DFT results

| Formula | Symmetry | System | Functional | Remark | Result | measured |
|---|---|---|---|---|---|---|
| GaInMgO₄ | R3m | - | LDA | - | theoretical direct band gap 2.207 eV | - |
| Cs₂F₅Mn | P4/mmm | biaxial ε∥ = +0.5%, (001) plane | HSE06 | not the ground state | largest local spin magnetic moment μ_spin 3.769 μB | - |
| hafnium diarsenide (HfAs₂) | Pnma | - | HSE06 | doubtful: it includes the strain energy of another functional's geometry | formation energy from the elements -0.9 eV/atom | - |
| AuCsHgSe₂ | Cmme | with the lattice vectors of CsAuHgS₂ | DD-RSH-CAM | - | theoretical energy gap 2.5 eV | - |
| C6H6In2I2Se4 | P-1 | at 1 GPa | HSE06+D3 | - | theoretical direct band gap 3.408 eV | - |
| Cs2OsCl2Br4 | I4/mmm | - | v2-sregTM | - | density of states N(E) averaged over approximately EF ± 0.2 eV 0.440 states/eV per atom; spin polarization near EF -99.93 %; largest local spin magnetic moment μ_spin 1.511 μB | - |
| AgCu₅P | P4/mmm | biaxial ε∥ = +1.2%, (100) plane | r2SCAN | - | atomic volume 13 Å³ per atom | - |
| MoSe₆SnTi | P3m1 | - | r2SCAN+rVV10 | - | formation energy from the elements -0.7 eV/atom | - |
| Al₃Ru₃TaTi | Pmm2 | - | SCAN | - | density of states N(E) averaged over approximately EF ± 0.2 eV 0.621 states/eV per atom | - |
| AgF₆Na₂Tl | R3 | - | DD-RSH-CAM | - | theoretical energy gap 6.0 eV | - |
| CHfN₄Zr₄ | R3m | +1% [11̄00] uniaxial strain | PBEsol | - | density of states N(E) averaged over approximately EF ± 0.2 eV 0.305 states/eV per atom; strain energy per atom 1.279 meV per atom; σ_uniaxial (tensile > 0) 3.695 GPa | - |
| ordered GeS₀.₅Se₀.₅ | Pmn2₁ | - | GW (G0W0 from PBE) | - | theoretical direct band gap 1.433 eV | GeS0.5Se0.5 (alloy, Pnma): smallest direct gap 1.38 eV (polarised absorption and photoreflectance) |
| CdMg₂O₆Sn₃ | Cm | - | MGGAC | - | conduction-band effective mass 0.30 m_0 | - |
| Bi₃BrO₄ | P4/mmm | - | MACE-MPA-0 (machine-learned potential) | - | elastic modulus C44 7.28 GPa; νH 0.362; vL (polycrystal) 3.445 km/s; polycrystalline transverse sound velocity 1.603 km/s; elastic Debye temperature θD 201.8 K | - |
| Fe3In | Fm-3m | - | r2SCAN | - | lowest zone-center optical phonon frequency (negative if imaginary) 176.0 cm^-1 | - |
| As₂K₂Pb | Ibam | - | r2SCAN | - | conduction-band effective mass 1.09 m_0 | - |